DFT results

PBEsol run on tetragonal Mg2CdFeO4 (P4/mmm), under 5 GPa finished: density of states within about 0.2 eV of the Fermi level = 0.386 states/eV per atom, spin polarisation near the Fermi level = -71.01 %, largest spin moment on one atom = 2.751 μB
PBEsol run on hexagonal BaSrZr2S6 (P-6m2) finished: lattice constant a = 6.708 Å, lattice constant c = 6.130 Å, density = 4.169 g/cm³, mean distance to the nearest neighbour = 2.699 Å, shortest distance from S to its first shell of neighbours = 2.535 Å, longest distance from S to its first shell of neighbours = 2.535 Å
r²SCAN run on Cu2ZnGeTe4 (I-42m) finished: volume = 27.2 Å³ per atom
PBE run on tetragonal CsP4F13 (I-4), ε_[001] = -0.75%, uniaxial finished: calculated band gap = 4.65 eV
rev-vdW-DF2+U run on tetragonal Sr2Ti2Sb2OF2 (I4/mmm), +1.5% equibiaxial strain in (001) finished: density of states within about 0.2 eV of the Fermi level = 0.391 states/eV per atom
SCAN run on tetragonal Sr2HfPbO6 (I4/m) finished: volume = 14.1 Å³ per atom
PBE run on tetragonal MnFePtNi9 (P4mm) finished: net moment = 0.99 μB per atom
PBE run on In2Ge2O7 (Fd-3m), -1% biaxial strain in the (110) plane finished: volume = 10.8 Å³ per atom [measured: unstrained In2Ge2O7 (C2/m): volume 12.73 Å³/atom (300 K, diffraction)]
GFN1-xTB (tight binding) run on tetragonal InGa2AlP4 (P-4m2), ε_[001] = +4.5%, uniaxial finished: energy relative to the unstrained cell = 9.514 meV/atom, uniaxial stress, positive in tension = 3.090 GPa
r2SCAN+rVV10 run on Ru3Ir (Imm2), -1.6% biaxial strain in the (100) plane finished: density of states within about 0.2 eV of the Fermi level = 0.729 states/eV per atom, mean Fermi velocity = 6.503 10⁵ m/s
PBEsol run on tetragonal ordered In0.5Al0.5P (P-4m2) finished: elastic constant C33 = 107.3 GPa, elastic constant C44 = 49.60 GPa
WC run on cubic Ca2AuN (Fm-3m), under 10 GPa (remark: doubtful: the gap is so narrow that the bands may be inverted) finished: mean electron mass = 0.12 electron masses
PBEsol run on LaSb5O12 (R-3m), +2.4% biaxial strain in the (0001) plane (remark: doubtful) finished: hole mass (harmonic mean over directions) = 2.029 m_e
PBEsol run on orthorhombic Hf2VN3 (Immm), ferromagnetic finished: net moment = 0.20 μB per atom
PET-MAD-S 1.6 (machine-learned potential) run on monoclinic ordered Sn0.125Si0.875 (Pm) finished: volume = 21.8 Å³ per atom
r²SCAN run on NaRb3H4 (Fmm2) finished: mean electron mass = 0.54 electron masses